{"compound": "1T-zirconium(IV) selenide", "space_group": "P-3m1, no. 164", "method": "r²SCAN+rVV10", "compression modulus [GPa]": 34}
{"compound": "Sr2O(CN2)", "space_group": "Pnma, no. 62", "system": "(100) surface", "method": "r2SCAN meta-GGA", "surface formation energy [J/m2]": 0.55}
{"compound": "Ti3Ir3Al2", "space_group": "P4/mmm", "method": "DFT (PBEsol)", "shear modulus [GPa]": 97, "tensile modulus [GPa]": 250}
{"compound": "CuScS2(10-11) surface", "space_group": "P3m1, no. 156", "method": "r²SCAN+rVV10", "remark": "may be polar", "surface formation energy [J/m2]": 0.75}
{"compound": "Y5Au2(110) surface", "space_group": "C2/c, no. 15", "method": "r2SCAN meta-GGA", "surface formation energy [J/m2]": 1.23}
{"compound": "Sr3PN", "space_group": "Pm-3m", "method": "AFQMC on the volume (with the RPA's size correction)", "AFQMC bulk modulus [GPa]": 53.8, "V_AFQMC [Å³ per atom]": 25.60, "AFQMC volume correction [%]": -0.6}
{"compound": "K3Li3P2", "space_group": "R-3m, no. 166", "method": "r2SCAN meta-GGA", "shear modulus [GPa]": 9, "tensile modulus [GPa]": 24}
{"compound": "Ba3Ga4O9(001) surface", "space_group": "P-1, no. 2", "method": "r2SCAN meta-GGA", "surface formation energy [J/m2]": 0.81}
{"compound": "CdP2 (cadmium diphosphide)", "space_group": "Pna2_1, no. 33", "method": "r2SCAN meta-GGA", "shear modulus [GPa]": 30, "tensile modulus [GPa]": 78}
{"compound": "NaLaTa2O7(001) surface", "space_group": "I-4m2, no. 119", "method": "r2SCAN meta-GGA", "ionization potential [eV]": 4.50}
{"compound": "rutile-type manganous fluoride", "method": "r²SCAN+U", "calculated energy band gap [eV]": 3.65, "expt.": "band gap = 9.0 eV (rutile)"}
{"compound": "Co2MnGe", "space_group": "Fm-3m, no. 225", "method": "r2SCAN meta-GGA", "formation energy per atom [eV atom⁻¹]": -0.27, "expt.": "formation enthalpy = -127 kJ/mol (give or take 0.031, at 298 K, by direct synthesis calorimetry)"}
{"compound": "hexagonal perovskite Ba3Cr2WO9(11-20) surface", "method": "r2SCAN meta-GGA", "ionization potential [eV]": 4.72}
{"compound": "MgBe2Te3", "space_group": "Cc", "system": "(010) surface", "method": "r2SCAN meta-GGA", "surface formation energy [J/m2]": 0.40}
{"compound": "NaGeSbTe3", "space_group": "P3m1, no. 156", "method": "r²SCAN+rVV10", "formation energy per atom [eV atom⁻¹]": -0.36}
{"compound": "Be2SeS", "space_group": "P-4m2", "method": "diffusion Monte Carlo on cohesion (with LDA's fixed nodes)", "diffusion Monte Carlo cohesive energy [eV atom⁻¹]": 4.17}
{"compound": "BaCd2P2", "space_group": "P-3m1, no. 164", "system": "light: sun, lifetime: 1, gap: HSE06, bands: semilocal", "method": "HSE06, with r²SCAN's spin-orbit correction", "calculated band gap Eg in the photovoltaic cell [eV]": 1.52, "expt.": "band gap = 1.46 eV (powder, photoluminescence)"}
{"compound": "NbVCr", "space_group": "Imma", "method": "r2SCAN meta-GGA", "shear modulus [GPa]": 83, "tensile modulus [GPa]": 218}
{"compound": "HfWSi", "space_group": "Pnma, no. 62", "method": "r2SCAN meta-GGA", "calculated energy band gap [eV]": 0.00}
{"compound": "InGeSe", "space_group": "R-3m, no. 166", "method": "QSGW", "QSGW direct band gap [eV]": 1.16}
{"compound": "NiGaSn(100) surface", "space_group": "Pnma, no. 62", "system": "no spin", "method": "r2SCAN meta-GGA", "surface formation energy [J/m2]": 0.91}
{"compound": "Ce2Rh4Pt2B", "space_group": "P4/mmm", "method": "r2SCAN meta-GGA", "formation energy per atom [eV atom⁻¹]": -0.88}
{"compound": "GaTi3N2", "space_group": "P6_3/mmc, no. 194", "method": "derived from r²SCAN and from the RPA on formation and cohesion (on r²SCAN's orbitals)", "abs(ΔEf(RPA) − ΔEf(DFT)) [eV atom⁻¹]": 0.123}
{"compound": "SrCu2GeS4", "space_group": "I-42m, no. 121", "method": "derived from AFQMC on cohesion (with the RPA's size correction)", "correlation part of the cohesive energy [eV atom⁻¹]": 1.71}
{"compound": "PdSe2I(100) surface", "space_group": "Pmma, no. 51", "method": "r²SCAN+rVV10", "work function Φ [eV]": 5.48}
{"compound": "AuGa(011) surface", "space_group": "Pnma, no. 62", "method": "DFT-LDA", "surface formation energy [J/m2]": 0.97}
{"compound": "Mn2P5O15", "space_group": "P2/c, no. 13", "method": "r²SCAN+U", "formation energy per atom [eV atom⁻¹]": -2.35}
{"compound": "SrSb2", "space_group": "P21/m", "method": "rev-vdW-DF2", "net magnetic moment μ [μB/atom]": 0.00}
{"compound": "half-Heusler ScPtSb", "method": "r2SCAN meta-GGA", "net magnetic moment μ [μB/atom]": 0.00}
{"compound": "CdAlSbTe(11-20) surface", "space_group": "R3m, no. 160", "method": "r²SCAN+rVV10", "surface formation energy [J/m2]": 0.53}
{"compound": "Li2MnV3O8", "space_group": "R3", "system": "(01-15) surface", "method": "r2SCAN meta-GGA", "remark": "perhaps lowered by a distortion", "surface formation energy [J/m2]": 0.91}
{"compound": "LiAs (lithium monoarsenide)", "space_group": "P2_1/c, no. 14", "method": "HSE06 hybrid DFT", "calculated min. direct gap [eV]": 1.24, "calculated band-gap energy (incl. SOC) [eV]": 0.98}